When zinc-blende ZnSe (+2.25% equibiaxial strain in (001)) is calculated with PBE, the volume is 24.2 Å³/atom. When unstrained ZnSe (F-43m) is measured, the volume is 22.55 Å³/atom (diffraction).
When K2IF in P4/mmm is calculated with PET-OMAD-S (machine-learned potential), the volume is 34.2 Å³/atom.
We ran r2SCAN+rVV10 on ordered Si0.5Sn0.5 in Imm2 and found that its volume is 28.3 Å³/atom.
We ran SCC-DFTB (tight binding) on lonsdaleite Si (+1% [11-20] uniaxial strain) and found that its volume is 20.5 Å³/atom. When unstrained Si (Fd-3m) is measured, the volume is 20.02 Å³/atom (300 K, diffraction).
We ran GFN1-xTB (tight binding) on hcp Sn in P63/mmc and found that its volume is 20.1 Å³/atom. In experiments on Sn (I41/amd), the volume is 27.06 Å³/atom (298 K, diffraction).
We ran PBE on fcc ScH2 and found that its volume is 9.0 Å³/atom. Experiment gives ScH2 (Fm-3m) a volume of 9.12 Å³/atom (diffraction).
We ran PW91 on WIn3 in Fm-3m and found that its volume is 21.6 Å³/atom.
When TiWRuC in P-6m2 is calculated with r2SCAN, the volume is 12.6 Å³/atom.
We ran PBE on InSb-I (external pressure of 6 GPa) and found that its volume is 32.0 Å³/atom. In experiments on InSb (F-43m) at ambient pressure, the volume is 34.12 Å³/atom (diffraction).
We ran PET-OMAD-S (machine-learned potential) on anatase HfO2 and found that its volume is 13.8 Å³/atom. In the lab, HfO2 (P21/c) shows a volume of 11.53 Å³/atom (diffraction).
When YKS2 in R-3m is calculated with WC, the volume is 25.0 Å³/atom. In the lab, it shows a volume of 25.54 Å³/atom (293 K, diffraction).
We ran rSCAN on rock-salt LaP in Fm-3m (at 6 GPa) and found that its volume is 26.0 Å³/atom. As measured, LaP (Fm-3m) at ambient pressure has a volume of 27.34 Å³/atom (diffraction).
When NbZrN in P3m1 is calculated with LDA, the volume is 14.3 Å³/atom.
We ran LDA on Al2NiRh in P4/mmm and found that its volume is 12.2 Å³/atom.
When B2NAs in P-4m2 (-1% equibiaxial strain in (100)) is calculated with revTPSS, the volume is 9.4 Å³/atom.
We ran MACE-MPA-0+D3(BJ) (machine-learned potential) on alpha-MgH2 (external pressure of 2.5 GPa) and found that its volume is 9.3 Å³/atom. In experiments on MgH2 (P42/mnm) at ambient pressure, the volume is 10.27 Å³/atom (diffraction).